Ag3In [C2/m] was studied in PET-OMat-S (machine-learned potential), where its mean atomic volume equals 19 Å³/atom. In the lab, Ag3In (Pm-3m) shows a volume of 17.79 Å³/atom (diffraction).